With PBE, we obtain for orthorhombic ordered W₀.₅Mo₀.₅ (#65) (-3.6% equibiaxial strain in (001), other strain components zero) a theoretical E_gap of 0.0 eV.

With GLLB-SC, we obtain for trigonal Cs₄RhCuC₄ (#164) a theoretical E_gap of 2.3 eV.

With PBEsol+D3(BJ), we obtain for sphalerite (zinc sulfide) ((110) biaxial strain, ε = -0.75%) a theoretical E_gap of 2.5 eV. Experiment gives unstrained ZnS (sphalerite, F-43m) a band gap of 3.67 eV.

With GW (G0W0@PBE), we obtain for cubic ordered Al₀.₇₅Ga₀.₂₅P (#215) a theoretical E_gap of 2.3 eV.

With LDA, we obtain for CdGeP2 (P-4m2) (at 2 GPa) a theoretical E_gap of 0.0 eV. In experiments on CdGeP2 (I-42d) at ambient pressure, the band gap is 1.8 eV.

Calculations on 2H-tin disulfide (3 GPa) with HSE06 yield a theoretical E_gap of 1.6 eV. As measured, SnS2 (P-3m1) has a band gap of 2.1 eV (n-type).

Calculations on monoclinic ZrTa₂N₃ (#12) (+0.75% [001] uniaxial strain) with PBE yield a theoretical E_gap of 0.0 eV.

Calculations on orthorhombic ScNbB₄ (#47) with PBE yield a theoretical E_gap of 0.0 eV.

Calculations on TaNb4N5 (Cm) (+1.5% biaxial strain in the (001) plane) with rev-vdW-DF2 yield a theoretical E_gap of 0.0 eV.

With PBE, we obtain for BaCo2As2 (I4/mmm) (+4.5% biaxial strain in the (001) plane, other dimensions held) a theoretical E_gap of 0.0 eV. Experiment gives unstrained BaCo2As2 (I4/mmm) a band gap of 0 eV (a metal, no gap).

Calculations on VCoNiSi6 (I4mm) (+3% biaxial strain in the (001) plane) with PBE yield a theoretical E_gap of 0.0 eV.

Calculations on monoclinic InAl₃P₂As₂ (#6) ((001) biaxial strain, ε = +0.8%) with LDA yield a theoretical E_gap of 1.1 eV.

With LDA, we obtain for hexagonal zinc telluride (ZnTe) (#186) a theoretical E_gap of 1.3 eV. When ZnTe (F-43m) is measured, the band gap is 2.3 eV (bulk).

With PBEsol, we obtain for orthorhombic BaPbSn₂O₆ (#38) ((001) biaxial strain, ε = +1%) a theoretical E_gap of 0.4 eV.

Calculations on hcp hafnium (4.5 GPa) with PBE yield a theoretical E_gap of 0.0 eV. In experiments on Hf (P63/mmc) at ambient pressure, the band gap is 0 eV (a metal, no gap).

Calculations on rhombohedral Mg₂TiGeO₆ (#146) ((0001) biaxial strain, ε = -2%) with HSE06 yield a theoretical E_gap of 5.2 eV.

With PBEsol, we obtain for rhombohedral GaAlO₃ (#161) (+3% [0001] uniaxial strain, lateral dimensions fixed) a theoretical E_gap of 3.6 eV. Experimentally, GaAlO3 (alloy, R-3c) has a band gap of 6.45 eV (film, XPS energy-loss onset).

With r2SCAN, we obtain for hexagonal LiPt₃B (#191) a theoretical E_gap of 0.0 eV.

With r2SCAN, we obtain for Zr3SSe4Te (P3m1) a theoretical E_gap of 0.0 eV.

With HSE06, we obtain for molybdenum trioxide-II (#11) a theoretical E_gap of 3.1 eV. In the lab, MoO3 (Pnma) shows an optical gap of 3.05 eV.

With PBEsol, we obtain for rhombohedral ordered Ga₀.₅Al₀.₅ (#166) (+1.5% shear deformation between [11̄00] and [0001]) a theoretical E_gap of 0.0 eV.

Calculations on a two-dimensional (2D) nanosheet of PtZrS₄ with LDA yield a theoretical E_gap of 1.1 eV.

With PBEsol0, we obtain for orthorhombic PZT 50/50 (Pb₂ZrTiO₆) (#25) ((001) biaxial strain, ε = +3.6%) a theoretical E_gap of 4.3 eV.

Calculations on rhombohedral CdHgZr₂S₆ (#155) ((0001) biaxial strain, ε = +0.8%) with PBE0@PBE yield a theoretical E_gap of 2.6 eV.